{"compound": "tetragonal CsAg5Te3 (cesium silver telluride)", "space_group": "P42/mnm", "system": "based on the r²SCAN-rVV10 crystal structure", "method": "G0W0@HSE06", "calculated minimum direct band gap [eV]": 0.72}
{"compound": "cubic Sc2O3", "space_group": "Ia-3", "system": "on the r2SCAN structure", "method": "DFT-HSE06", "calculated minimum direct band gap [eV]": 5.69, "expt.": "band gap 6.0 eV (cubic)"}
{"compound": "YGG (yttrium gallium garnet)", "method": "r2SCAN0", "calculated minimum direct band gap [eV]": 6.67, "expt.": "optical gap 5.93 eV (8 K, host exciton peak)"}
{"compound": "rhombohedral bismuth telluride", "space_group": "R-3m", "method": "revTPSS", "calculated minimum direct band gap [eV]": 0.53, "expt.": "smallest direct gap 0.18 eV"}
{"compound": "iseite (Mn2Mo3O8)", "system": "structure from r2SCAN with a Hubbard U correction", "method": "CAM-B3LYP", "calculated minimum direct band gap [eV]": 5.77}
{"compound": "alpha-cesium lead chloride", "method": "r2SCAN0", "calculated minimum direct band gap [eV]": 3.67}
{"compound": "rocksalt lithium chloride", "space_group": "Fm-3m", "method": "vdW-DF-cx", "calculated minimum direct band gap [eV]": 6.45, "expt.": "band gap 9.4 eV (NaCl structure)"}
{"compound": "monoclinic Tl2TeI6", "space_group": "P21/c", "system": "based on the r²SCAN-rVV10 crystal structure", "method": "LAK", "calculated minimum direct band gap [eV]": 1.88, "expt.": "optical gap 1.47 eV (optical)"}
{"compound": "monoclinic H4B2O4 (tetrahydroxydiboron)", "space_group": "P21/c", "method": "r2SCAN0", "calculated minimum direct band gap [eV]": 7.39}
{"compound": "minium (red lead)", "system": "with r2SCAN cell and atomic positions", "method": "r2SCANh", "calculated minimum direct band gap [eV]": 2.18}
{"compound": "half-Heusler LiCdP", "space_group": "F-43m", "method": "r2SCAN+D4", "calculated minimum direct band gap [eV]": 1.15, "expt.": "band gap 1.3 eV (half-Heusler)"}
{"compound": "perovskite praseodymium scandate", "method": "r2SCANh", "remark": "4f levels left out", "calculated minimum direct band gap [eV]": 5.83, "expt.": "band gap 4.74 eV"}